DFT results

- Cu3CS4 (I-42m), [001] axis strained uniaxially by +0.5%: PET-MAD-S 1.6 (machine-learned potential) energy relative to the unstrained structure 0.096 meV per atom, uniaxial stress (tension positive) 0.400 GPa
- YTiVIr2 (I-4m2): RPA@r2SCAN enthalpy of formation -0.67 eV per atom
- FePdS2 (P-6m2), 8 GPa: HISS (remark: doubtful) V/N 15.7 Å^3/atom
- Pb3ZnSe3Te (Pmm2): MN12-SX calculated direct band gap 0.804 eV
- scheelite-type BaWO4 (I4_1/a), -2.25% biaxial strain in (001), no Poisson relaxation: PET-OMat-S (machine-learned potential) energy relative to the unstrained structure 8.233 meV per atom, average in-plane stress (tensile positive) -3.536 GPa
- C10H8N2 (P2_1/c), 3 GPa: PET-MAD-S 1.6+D3(BJ) (machine-learned potential) V/N 8.6 Å^3/atom; vs observed: C10H8N2 (P21/c) at ambient pressure: volume = 10.67 Å³/atom (100 K, diffraction)
- PbSnMgTe3 (C2): MACE-MPA-0 (machine-learned potential) V/N 31.8 Å^3/atom
- TiNb3Co7Al (R3m): PBEsol+DMFT largest long-lived d-shell local moment in the paramagnetic state 0.329 Bohr magnetons, max. instantaneous d moment 1.760 Bohr magnetons, mass enhancement m*/m 1.365